Computed values

DFT (r2SCAN) gives CdTiO₃ (space group Pmc2₁) an energy of formation of -2.52 eV per atom. In experiments on CdTiO3 (phase not stated), the formation enthalpy is -1231.8 kJ/mol, or -2.5535 eV/atom (298 K).
DFT (r2SCAN) gives UTa₄C₂N₃ (space group R3̄m) a volume of 11.5 Å³ per atom.
r2SCAN+rVV10 gives Sr₂CuO₂I (space group R3̄m) a density of 4.67 g/cm³, an energy above competing phases of 35 meV/atom and a cohesive energy of 4.69 eV/atom.
r2SCAN+rVV10 gives Li2Mn5As4 (space group I-42m) a volume of 19.2 Å³ per atom.
DFT (r2SCAN) predicts that ZrNi₂P₂ (space group I4/mmm) has a bulk modulus of 189 GPa.
r2SCAN+rVV10 gives Mn₂PN₃ (space group Cc) a density of 4.72 g/cm³, an energy above competing phases of 7 meV/atom and a cohesive energy of 4.87 eV/atom.
DFT (r2SCAN) predicts that orthorhombic TbMnO₃ (remark: 4f moments left out) has a largest atomic moment of 3.24 μB, a magnetisation of 0.00 T and a lead of parallel spins over the best other order of -6 meV per magnetic atom.
r2SCAN+U gives Fe₄O₅ (space group I4/m) a density of 5.45 g/cm³ and an energy above competing phases of 103 meV/atom.
DFT-PBE gives Cs₄Te (space group Pm3̄m) an energy of formation of -0.54 eV per atom.
DFT (r2SCAN) gives CaAuCd (space group P6̄2m) a density of 8.19 g/cm³, a cohesive energy of 2.86 eV/atom and a states at Fermi level of 0.54 per eV per atom.
DFT (r2SCAN) predicts that Mg3Mn2Zn3 (space group Pn-3m) has a volume of 16.3 Å³ per atom.
DFT-PBE gives Ba₃FeTe₄Br (space group I4/mcm) a density of 5.42 g/cm³, an energy above competing phases of 111 meV/atom and a cohesive energy of 3.72 eV/atom.
hybrid DFT (HSE06) predicts that LaAgTi₂O₆ (space group R32) has a computed band gap of 3.00 eV.
DFT (r2SCAN) gives LiRh2AsO6 (space group C2/m) a volume of 11.2 Å³ per atom.
r2SCAN+U gives tetragonal perovskite KMnF₃ (space group I4/mcm) a volume of 14.7 Å³ per atom. Experiment gives KMnF3 (Pm-3m) a volume of 14.70 Å³/atom (298 K, diffraction).
DFT-PBE gives BaNdMo₂O₆ (space group P4/mmm) (remark: 4f moments left out) a largest atomic moment of 0.76 μB, a magnetisation of 0.00 T, a size of the spin polarisation at Fermi level of 0.0 % and a lead of parallel spins over the best other order of -84 meV per magnetic atom.